rhombohedral Ba2YPaO6 (R-3) | r2SCAN+rVV10 | theoretical density 6.92 g cm⁻³ | cohesive energy 6.97 eV/atom
monoclinic Cs2UO2Cl4 (C2/m) | r2SCAN | magnetization M 0.00 μB/atom
Ba2CdP2 (Cmc21) | r2SCAN+rVV10 | magnetization M 0.00 μB/atom
rhombohedral NaMgH3 (R-3c) | r2SCAN | ΔEf -0.30 eV/atom; vs experimental value: NaMgH3 (Pnma): formation enthalpy -145 kJ/mol (from hydrogen's equilibrium pressures)
orthorhombic NbWO2Cl6 (Imm2) | r2SCAN+rVV10 | ΔEf -1.71 eV/atom
orthorhombic Mg2PbP2 (Pnma) | HSE06 | theoretical minimum vertical gap between the valence and conduction bands 1.31 eV
monoclinic K4PdAuH8 (C2/m) | r2SCAN+rVV10, from the Fermi surface | direction-averaged plasma frequency 1.78 eV
tetragonal ZnSiP2S8 (P-42m) | optB86b-vdW | ΔEf -0.35 eV/atom
orthorhombic La2NBrCl2 (Ima2), temperature: 300 | Boltzmann equation in PET-MAD, on a structure that the potential relaxed and DFT didn't | wave-like tunneling fraction of κL at 300 K from the Boltzmann transport equation with a machine learning potential 19 % | fractional four-phonon scattering rate Γ4/Γ_tot of heat-carrying phonons at 300 K from the Boltzmann transport equation (BTE) using an ML interatomic potential 12 % | MFP below which phonons contribute 50% of κ_lat at 300 K (ML potential, BTE) 3.0 nm
tetragonal RbPb2Cl5 (I4/mcm) | HSE06 | theoretical minimum vertical gap between the valence and conduction bands 4.85 eV; vs experimental value: RbPb2Cl5 (monoclinic, P21/c): band gap 4.83 eV
K2NbSbO6 (Fm-3m) | PBEsol | static dielectric constant κ 23.9
cubic Ca2TiSiO6 (Fm-3m) | r2SCAN | ΔEf -3.28 eV/atom